Computed values

- rock-salt zirconium(III) nitride (001) surface (space group Fm-3m), film 6.8 angstroms in thickness: DFT (r2SCAN) mean nearest-neighbour distance 2.230 Å, film thickness measured between the outermost atomic centers 4.742 Å, separation of the closest pair of atoms 2.160 Å
- HfZrTi2O8 (space group Cmm2), Cl substituting for O (site 2 of 4), 1 in 16: DFT (LDA) lattice parameter a 6.552 Å, cell length b 6.888 Å, c 6.216 Å, ⟨d⟩ from the doped site to its 3 NNs 2.445 Å, relative variation of the volume per atom 4.552 %
- BaSr3Zr2Sn2O12 (space group I4mm): DFT (PBEsol) formation energy from the elements -2.82 eV/atom
- ordered Zr0.75Ti0.25O2 (space group P-43m): DFT (PBE) ε(0) 32.6
- InAl2P2As (11-20) surface (space group P3m1), film 4.0 angstroms in thickness: PBE0@PBE CBM depth below vacuum 3.08 eV
- Hf3TiC4 (space group P4/mmm): PET-MAD-S 1.6 (machine-learned potential) elastic constant C44 161.4 GPa
- cubic indium mononitride (110) surface, film 7.1 angstroms in thickness: DFT (LDA) ionization potential (IP) 5.63 eV
- BiSbSe2Te (space group R3m), 2D slab, 2-layer-thick film: PBE+D3(BJ) mean nearest-neighbour distance 2.939 Å, vertical distance between the top and bottom atoms 16.75 Å, average layer spacing d_avg 9.686 Å
- ordered Ge0.25Si0.75 (space group Pm), P substitutional on Si (PSi) (site 2 of 9), site fraction 1/18: DFT (PBE) lattice parameter a 6.776 Å, cell length b 3.911 Å, c 9.512 Å, ⟨d⟩ from the doped site to its 4 NNs 2.392 Å, relative variation of the volume per atom -0.695 %
- InGaO3 (space group R-3): HSE06@PBE calculated energy gap 3.30 eV; vs experimental value: InGaO3 (β-Ga2O3 type, C2/m): band gap = 3.3 eV (approximate)
- Al2PBi (space group R-3m), Hf substitutional on Al (HfAl), 12.5% Hf doping, -1.2% biaxial strain in the (0001) plane: DFT (LDA) density of states within about 0.4 eV of the Fermi energy 0.467 states/eV per atom
- InAl3O6 (space group R3), neutral Al vacancy (site 2 of 3), 40-atom cell: SCAN total spin magnetic moment of the cell 3 Bohr magnetons, largest local spin magnetic moment μ_spin 0.551 Bohr magnetons
- SnGe5 (010) surface (space group Imm2), 18.5 Å film with H-terminated surfaces: PBE+D3(BJ) (remark: doubtful: it includes the strain energy of another functional's geometry) surface energy referenced to the bulk and molecular H2 0.524 J m⁻²
- ordered InSe0.75S0.25 (space group Pm), 2D slab, 2-layer-thick film: PBEsol+D3(BJ) (remark: doubtful) CBM depth below vacuum 4.55 eV
- HfSn2 (space group P6222), (0001) surface, 5.1 Å film: DFT (PBEsol) E_vac − EF 3.95 eV
- hafnium digermanide (space group Cmcm), Bi substitutional on Ge (BiGe) (6-fold site), doped with 25% bismuth: DFT (PBEsol) lattice parameter a 3.870 Å, cell length b 15.98 Å, c 3.865 Å, ⟨d⟩ from the doped site to its 6 NNs 2.972 Å, relative variation of the volume per atom 14.00 %
- MgCd3SnSiO8 (space group R3m): SevenNet-0 (machine-learned potential) bulk elastic modulus 129 GPa
- SnWS3Se (space group P3m1), Bi substitutional on Se (BiSe), (0001)-oriented, in-plane biaxial strain of -1%, 1 of 4 sites doped: DFT (PBEsol) calculated gap between the highest occupied and lowest unoccupied levels 0.000 eV
- ordered Zr0.5Ti0.5Si2 (space group Amm2), neutral missing Si atom (VSi) (site 2 of 4), supercell size: 30 atoms, reference: pure elements: rev-vdW-DF2 (remark: doubtful: it includes the strain energy of another functional's geometry) defect formation enthalpy ΔHf 1.25 eV
- In3Ga3Al2N8 (space group Pm): DFT (PBE) density 5.790 g/cm³, mean nearest-neighbour distance 1.971 Å, lattice parameter a 5.409 Å, cell length b 3.306 Å, c 11.54 Å, conventional-cell β 90.07 °
- hcp cobalt metal (0001) surface (space group P63/mmc), film 17.8 angstroms in thickness: DFT (PBE) E_vac − EF 4.97 eV; vs experimental value: work function = 5.1 eV (hcp, (0001) face, 300 K, photoemission)
- LiSc2Ga2 (space group P4/mbm): PET-MAD-S 1.6 (machine-learned potential) elastic constant C11 44.31 GPa, elastic constant C12 62.26 GPa, elastic constant C13 62.09 GPa, elastic constant C33 94.14 GPa, elastic constant C44 57.43 GPa
- In2GaAlO6 (space group Cm), neutral Al-on-In antisite (4-fold site), 30-atom cell: HSE06@PBE calculated widest DOS gap near the Fermi level EF 3.286 eV, calculated gap between the highest occupied and lowest unoccupied levels 3.286 eV
- Cd2Be3S4Te (space group Cm), Cl substitutional on S (ClS) (site 1 of 4), site fraction 1/12: DFT (PBE) substitution energy E_sub 1.39 eV
- CaAgCoAs2 (space group I-4m2), Ni substitutional on Co (NiCo), site fraction 1/6: SevenNet-l3i5 (machine-learned potential) substitution energy E_sub -0.56 eV
- Si2CGe (11-20) surface (space group P3m1), film 5.1 angstroms in thickness: DFT (PBE) E_vac − EF 4.68 eV
- rhodium(IV) oxide (space group P42/mnm), neutral missing Rh atom (VRh), 24-atom supercell, O-rich conditions: AM05 (remark: doubtful: it includes the strain energy of another functional's geometry) defect formation enthalpy ΔHf 2.37 eV
- ScRu2 (space group P63/mmc), neutral Ru vacancy (site 1 of 2), 36-atom cell, Ru-rich: SevenNet-l3i5 (machine-learned potential) defect formation enthalpy ΔHf 1.42 eV
- WZ indium monophosphide (10-10) surface, film 14.2 angstroms in thickness: DFT (LDA) calculated lowest direct band-gap energy E_dir 0.888 eV; vs experimental value: InP (P63mc): band gap = 1.42 eV (nanostructure, 300 K, photoluminescence)
- ordered Zr0.4Ti0.6N (space group R-3m), P substitutional on N (PN) (site 3 of 3), doped with 20% phosphorus: DFT (PBEsol) density of states within about 0.4 eV of the Fermi energy 0.443 states/eV per atom
- ordered Hf0.25Ti0.75N (space group Cmmm), +1% biaxial epitaxial strain on (001), i.e. {110} referred to the cubic parent cell: DFT (PBEsol) density of states within about 0.4 eV of the Fermi energy 0.414 states/eV per atom
- 4H-zinc monosulfide (space group P63mc), Ga substitutional on Zn (GaZn) (site 1 of 2), site fraction 1/16: DFT (PBEsol) substitution energy E_sub 1.61 eV